Simulation summary

Compound, Space group, Case, Method, Remark, Result, experiment
As1 Ba1 Mn1, P4/nmm, using the BaMnP cell parameters, HSEsol, doubtful, frequency of the lowest Γ-point optical mode (negative values denote imaginary frequencies) 66.89 cm-1, -
As2 K3 Na2 Rb1, P3m1, -, PBEsol, -, frequency of the lowest Γ-point optical mode (negative values denote imaginary frequencies) 49.54 cm-1, -
MgSr2Zn, Fm-3m, -, WC, -, frequency of the lowest Γ-point optical mode (negative values denote imaginary frequencies) 68.46 cm-1, -
Zn2Si, Fm-3m, +2% biaxial strain in the (001) plane, HSE06, -, frequency of the lowest Γ-point optical mode (negative values denote imaginary frequencies) 127.7 cm-1, -
Al4 As1 In2 P5, P3m1, -, GFN1-xTB (tight binding), -, frequency of the lowest Γ-point optical mode (negative values denote imaginary frequencies) 26.10 cm-1, -
scandium(III) oxide, C2/m, -, r2SCAN, -, "frequency of the lowest Γ-point optical mode (negative values denote imaginary frequencies) 104.3 cm-1; orientationally averaged electronic relative permittivity ε_r,∞ 4.277; direction-averaged n(0) 2.068", "Sc2O3 (Ia-3): electronic permittivity 4 (from n squared), refractive index 1.96 (polycrystal, at 1060 nm)"
Ca2 Hf1 O6 Sn1, C2/m, using the Sr₂HfSnO₆ cell parameters, PBEsol, -, "frequency of the lowest Γ-point optical mode (negative values denote imaginary frequencies) 52.01 cm-1; orientationally averaged electronic relative permittivity ε_r,∞ 4.380; direction-averaged n(0) 2.093", -
As1 Ba4 F1 Se2, P2/m, -, r2SCAN, -, frequency of the lowest Γ-point optical mode (negative values denote imaginary frequencies) -77.58 cm-1, -
Y1 Zn1, Cmcm, using the YAl cell parameters, HSE06, doubtful: it relaxed to a cell whose proportions differ from the given one's by over 8%, frequency of the lowest Γ-point optical mode (negative values denote imaginary frequencies) 94.76 cm-1, -
Cl4 Mo1 O1 Tl1, C2, "(100)-plane biaxial strain: +1.5%, cell clamped out of plane", r2SCAN+rVV10, -, frequency of the lowest Γ-point optical mode (negative values denote imaginary frequencies) 30.68 cm-1, -
Ba1 Cu1 O2 Se1 Sr1, I4/mmm, "(001)-plane biaxial strain: +1.5%, cell clamped out of plane", r2SCAN, -, frequency of the lowest Γ-point optical mode (negative values denote imaginary frequencies) 78.96 cm-1, -
As3 Ge1 Mg2 P1 Pb1, P1, -, HSE06, -, frequency of the lowest Γ-point optical mode (negative values denote imaginary frequencies) 64.41 cm-1, -